Simulation summary

AlRuBiLaO$_6$ (space group R3) by BEEF-vdW => average DOS within approximately ±0.2 eV of the Fermi level 0.472 states/eV per atom, spin polarization near the Fermi level -95.65 %, largest on-site spin moment 0.737 μB
NbRh2Hg (space group I4/mmm), +1% biaxial strain in the (001) plane by hybrid DFT (HSE06) => average DOS within approximately ±0.2 eV of the Fermi level 0.343 states/eV per atom, Fermi velocity averaged over the Fermi surface 6.617 10⁵ m/s, E$_{strain}$ 2.233 meV per atom, half-trace of the in-plane stress tensor (compression negative) 2.139 GPa
Cd$_3$ZnBa (space group I4mm), constrained to the BaZnIn$_3$ lattice by DFT (r2SCAN) => average DOS within approximately ±0.2 eV of the Fermi level 0.670 states/eV per atom
PdRaI$_6$ (space group R$\bar{3}$m) by HLE17 => average DOS within approximately ±0.2 eV of the Fermi level 0.366 states/eV per atom
AlWNb (space group Cmcm) by DFT-PBEsol => average DOS within approximately ±0.2 eV of the Fermi level 0.408 states/eV per atom, Hill-averaged shear modulus G$_H$ 76.60 GPa, aggregate Young's modulus Y (VRH) 203.8 GPa, direction-averaged Drude plasma frequency 4.556 eV, direction-averaged ρλ 14.62 10⁻¹⁶ Ω m², Poisson's ratio from the Hill-averaged bulk and shear moduli 0.330
TaScP$_2$ (space group P4/mmm), constrained to the ScZrP$_2$ lattice by DFT-PBEsol => average DOS within approximately ±0.2 eV of the Fermi level 0.540 states/eV per atom, Fermi velocity averaged over the Fermi surface 6.373 10⁵ m/s, direction-averaged Drude plasma frequency 5.983 eV, ħω_p,ab 5.864 eV, ω$_p$ ∥ c 6.214 eV, direction-averaged ρλ 9.503 10⁻¹⁶ Ω m²
fct PtFe, at a pressure of 6 GPa by r2SCAN+SOC => average DOS within approximately ±0.2 eV of the Fermi level 0.595 states/eV per atom, largest on-site spin moment 3.212 μB, maximum absolute local orbital moment 0.057 μB; vs measured: PtFe (P4/mmm): ordered moment = 2.8 μB (for Fe, by neutron diffraction, on a bulk sample)
BiLiCa (space group I4/mmm), constrained to the CaMgBi lattice by LDA (VWN) => average DOS within approximately ±0.2 eV of the Fermi level 0.291 states/eV per atom
Ti6CoSe2 (space group P-62m) by AM05 => average DOS within approximately ±0.2 eV of the Fermi level 0.711 states/eV per atom
AlReNb$_6$ (space group Pm$\bar{3}$) by hybrid DFT (HSE06) => average DOS within approximately ±0.2 eV of the Fermi level 0.408 states/eV per atom
Ga$_3$Ru$_2$Sr (space group P6/mmm), constrained to the CaRu$_2$Ga$_3$ lattice by MS2 => average DOS within approximately ±0.2 eV of the Fermi level 0.776 states/eV per atom
Pd7Cu (space group Fm-3m) by DFT (LDA) => average DOS within approximately ±0.2 eV of the Fermi level 1.437 states/eV per atom
Ga$_4$NAs$_3$ (space group Amm2) by HSE03 => average DOS within approximately ±0.2 eV of the Fermi level 0.077 states/eV per atom
In$_2$Zr$_3$Si (space group P4/mmm) by r2SCAN+SOC => average DOS within approximately ±0.2 eV of the Fermi level 0.552 states/eV per atom
Ag$_3$AsSe$_4$ (space group P$\bar{4}$3m) by WC => average DOS within approximately ±0.2 eV of the Fermi level 0.497 states/eV per atom
AlCr (space group Pm$\bar{3}$m) by LDA+SOC (remark: not the ground state) => average DOS within approximately ±0.2 eV of the Fermi level 0.727 states/eV per atom, largest on-site spin moment 2.428 μB, maximum absolute local orbital moment 0.002 μB
BiCu$_2$LiS$_4$ (space group I$\bar{4}$2m), -0.75% equibiaxial strain in (001) by MS1 => average DOS within approximately ±0.2 eV of the Fermi level 0.392 states/eV per atom
NbRuCN (space group Amm2) by HISS => average DOS within approximately ±0.2 eV of the Fermi level 0.342 states/eV per atom
AuWZr$_2$ (space group Fm$\bar{3}$m) by DFT (r2SCAN) => average DOS within approximately ±0.2 eV of the Fermi level 0.746 states/eV per atom, Fermi velocity averaged over the Fermi surface 4.201 10⁵ m/s
AlGaRu$_2$ (space group Fm$\bar{3}$m), constrained to the Co$_2$GaAl lattice by LDA (VWN) => average DOS within approximately ±0.2 eV of the Fermi level 0.659 states/eV per atom, Fermi velocity averaged over the Fermi surface 5.964 10⁵ m/s
Al$_4$NAs$_3$ (space group Amm2), +3% biaxial strain in (010), no Poisson relaxation by vdW-DF-cx (remark: doubtful: the average over energy may be far from the value at the Fermi level itself, and can even change the other way) => average DOS within approximately ±0.2 eV of the Fermi level 0.122 states/eV per atom
BiAgKCl$_6$ (space group C2) by WC (remark: doubtful: the average over energy may be far from the value at the Fermi level itself, and can even change the other way) => average DOS within approximately ±0.2 eV of the Fermi level 0.603 states/eV per atom
MoPtAl2 (space group P4/mmm), on the lattice of MoCuAl2 by DFT (LDA) => average DOS within approximately ±0.2 eV of the Fermi level 0.741 states/eV per atom, Fermi velocity averaged over the Fermi surface 3.063 10⁵ m/s
Pb$_4$GeSn$_3$ (space group Amm2), -1.6% equibiaxial strain in (010) by DFT (LDA) => average DOS within approximately ±0.2 eV of the Fermi level 0.161 states/eV per atom, E$_{strain}$ 4.116 meV per atom, half-trace of the in-plane stress tensor (compression negative) -1.105 GPa
YGe$_3$ (space group Cmcm) by HSE03 => average DOS within approximately ±0.2 eV of the Fermi level 0.270 states/eV per atom
InRuSc$_2$ (space group P4/mmm) by DFT (LDA) => average DOS within approximately ±0.2 eV of the Fermi level 0.371 states/eV per atom, Fermi velocity averaged over the Fermi surface 5.629 10⁵ m/s
Au$_2$InSb (space group Pmmm) by PBEsol+SOC (remark: doubtful) => average DOS within approximately ±0.2 eV of the Fermi level 0.404 states/eV per atom
InPt$_4$Cd$_3$ (space group I4/mmm) by DFT (r2SCAN) => average DOS within approximately ±0.2 eV of the Fermi level 0.247 states/eV per atom
In$_4$AuAg (space group P4/mmm) by HSEsol+SOC => average DOS within approximately ±0.2 eV of the Fermi level 0.318 states/eV per atom
AlZn$_3$Mg$_2$ (space group R$\bar{3}$m) by N12 => average DOS within approximately ±0.2 eV of the Fermi level 0.321 states/eV per atom
InBPSb (space group Pmm2) by hybrid DFT (HSE06) => average DOS within approximately ±0.2 eV of the Fermi level 0.172 states/eV per atom
PtRhRuNb (space group Pmmm) by optB88-vdW => average DOS within approximately ±0.2 eV of the Fermi level 0.578 states/eV per atom, Fermi velocity averaged over the Fermi surface 5.033 10⁵ m/s